DFT results

Compound  Symmetry  Case  Theory  Result  expt.
β-MgMoO4  C2/m  -  vdW-DF3-opt2  atomic volume 13.5 Å³ per atom  volume = 13.23 Å³/atom (293 K, diffraction)
LuCoC2  Amm2  -  r²SCAN  binding energy per atom relative to free atoms 6.44 eV/atom  -
tetragonal MoSrO₄  -  -  HSE06  Debye temperature 366 K  Debye temperature = 252 K (scheelite, from elastic constants)
BiNbO4  Pnna  -  B3LYP  calculated minimum direct energy gap 4.87 eV  BiNbO4 (P-1): optical gap = 3.36 eV (at an unstated temperature, by diffuse reflectance, on a polycrystal)
monoclinic K₂SiO₃  No. 14  -  r2SCAN0  formation energy per atom -2.56 eV/atom  K2SiO3 (phase not stated): formation enthalpy = -357.1 kcal/mol (single crystal, 298 K)
cubic HoIr₂ intermetallic  No. 227  -  r²SCAN  atomic volume 17.6 Å³ per atom  volume = 17.51 Å³/atom (diffraction)
tetragonal barium zirconium sulfide Ba₂ZrS₄  No. 139  -  r²SCAN  formation energy per atom -2.23 eV/atom  -
YVO4  I41/amd  -  r2SCAN+rVV10  binding energy per atom relative to free atoms 6.78 eV/atom  -
orthorhombic KYTe₂O₆  No. 62  based on the r2SCAN crystal structure  r2SCAN0  calculated minimum direct energy gap 5.19 eV  -
triclinic NaCaB₅O₆(OH)₆·5H₂O  No. 2  -  BLYP  atomic volume 9.1 Å³ per atom  volume = 8.61 Å³/atom (diffraction)
cubic PtCu₃ intermetallic  No. 221  -  HSE06  lattice constant a 3.713 Å  a = 3.682 Å (ordered Cu3Au type)
Cs2CuCl4  Pnma  -  BEEF-vdW  C33 19.4 GPa; C44 1.3 GPa; C66 4.3 GPa  -